Calculated properties

Compound; Symmetry; System; Functional; Remark; Result; experiment
scandium aluminum nitride (ScAlN2); P-4m2; at 6 GPa; vdW-DF2; -; calculated E_gap 2.39 eV; -
Al2PAs; P21/m; -; LDA; -; calculated E_gap 0.33 eV; -
intermetallic CaLaAgGa; F-43m; -; HSE06; -; formation energy per atom -0.45 eV per atom; -
AsPdSb; Pmn2_1; (001) in-plane biaxial strain of -0.8%; SevenNet-0 (machine-learned potential); doubtful: it relaxed to a cell whose proportions differ from the given one's by over 8%; lowest zone-center optical phonon frequency (negative if imaginary) 32.53 cm^-1; -
Li2TlP; Fm-3m; -; PBEsol; without LO-TO splitting; highest Γ-point phonon frequency 284 cm^-1; -
Rb2PtO2; Immm; -; SevenNet-l3i5 (machine-learned potential); without LO-TO splitting; highest Γ-point phonon frequency 421 cm^-1; -
GaCl3; P-1; at 1.5 GPa; GW (G0W0 from r²SCAN); -; calculated E_gap 6.75 eV; -
rubidium iridium oxide (Rb4IrO4); C2/m; -; r2SCAN; doubtful; reciprocal of the direction-averaged inverse hole effective mass 7.490 mₑ; -
Br3ClGeNa2; Amm2; -; revTPSS; doubtful; average electron effective mass 0.71 mₑ; -
cadmium aluminum telluride (CdAl2Te4); I422; -; PBEsol; without LO-TO splitting; highest Γ-point phonon frequency 332 cm^-1; -
NiPSe; Pmn2_1; -; MACE-MPA-0 (machine-learned potential); without LO-TO splitting; highest Γ-point phonon frequency 310 cm^-1; -
cesium thallium indium iodide (CsTlIn2I4); P2/m; uniaxial strain ∥ [010]: +1%, transverse dimensions constant; PBEsol; -; "elastic strain energy 0.313 meV/atom; tension-positive uniaxial stress 0.227 GPa"; -
SrAg2GaIn; Imm2; -; r2SCAN; -; resistivity ρ at 300 K 19.5 uOhm cm; -
beryllium cadmium zinc sulfide (BeCd2ZnS4); R3m; uniaxial [11-20] strain of -2.4%; PBEsol; without LO-TO splitting; highest Γ-point phonon frequency 604 cm^-1; -
intermetallic CdRuNiPb; F-43m; -; SevenNet-0 (machine-learned potential); -; K_0 127 GPa; -
ceria (ceric oxide); Fm-3m; uniaxial [110] strain of +1.6%; PBEsol; without LO-TO splitting; highest Γ-point phonon frequency 438 cm^-1; unstrained CeO2 (fluorite, Fm-3m): highest zone-centre phonon 465 cm⁻¹
mercury cadmium tin telluride (HgCd2Sn2Te5); Imm2; -; HISS; -; calculated E_gap 0.00 eV; -
indium gallium phosphide (InGaP2); P3m1; uniaxial [1-100] strain of -1.5%; LDA; -; "elastic strain energy 1.759 meV/atom; tension-positive uniaxial stress -1.661 GPa"; -
calcium cobalt germanide (CaCo2Ge2); I4/mmm; at the lattice parameters of BaCo2Ge2; HSE06; without LO-TO splitting; highest Γ-point phonon frequency 288 cm^-1; -
O6SiSnZn2; R3; -; r2SCAN; -; static relative permittivity 17.2; -
H2ILa; P-3m1; +1.8% shear, axes [11-20] and [0001]; HSE06+D3; -; calculated E_gap 2.99 eV; -
S7SeSn3Zr; P3m1; +1.12% shear, axes [11-20] and [1-100]; rVV10; -; lowest zone-center optical phonon frequency (negative if imaginary) 18.94 cm^-1; -
Rh2CuAl; P4mm; -; PBEsol; -; formation energy per atom -0.30 eV per atom; -
intermetallic Cu2NiPt; P4/mmm; -; EAM (force field); -; "stiffness matrix element C44 87.39 GPa; Poisson's ratio from the Hill-averaged bulk and shear moduli 0.352; speed of sound (longitudinal, polycrystalline) 4.376 km/s; shear sound speed (polycrystalline) 2.088 km/s; θ_D from the mean sound velocity 308.1 K"; -
GeHfN4Pb2; Cm; -; PBEsol; -; "shear sound speed (polycrystalline) 2.203 km/s; θ_D from the mean sound velocity 289.5 K"; -
MgZn3Se3Te; P3m1; +1% biaxial strain in the (11-20) plane, other dimensions held; HSE06; -; "mean distance to the closest neighbouring atom 2.526 angstrom; shortest Se nearest-neighbour distance 2.488 angstrom; maximum first-shell bond length around selenium 2.614 angstrom"; -
In4O5Te; C2/m; -; r2SCAN; -; V/N 17.3 Å^3/atom; -
intermetallic Ba2SrLa3Ca6; I4mm; -; r2SCAN; -; "average DOS within approximately ±0.4 eV of the Fermi level 1.418 states/eV per atom; Γ-point frequency of the computational cell's topmost phonon branch 150.7 cm^-1; alloy formation enthalpy from the P4/mmm parent compounds BaSr2Ca3 and BaLa2Ca3 14.43 meV/atom"; -
FRbSnTe2; P2_1/m; -; r2SCAN; -; formation energy per atom -1.27 eV per atom; -
mercury zinc telluride (HgZn4Te5); I-4m2; at 6 GPa; HSE06; -; V/N 27.3 Å^3/atom; -
intermetallic TiNiAl2; Cmcm; -; N12; -; formation energy per atom -0.54 eV per atom; -
SSeTe2Zr2; P3m1; uniaxial [11-20] strain of -1%; rev-vdW-DF2; -; "average DOS within approximately ±0.2 eV of the Fermi level 0.259 states/eV per atom; elastic strain energy 0.788 meV/atom; tension-positive uniaxial stress -0.818 GPa"; -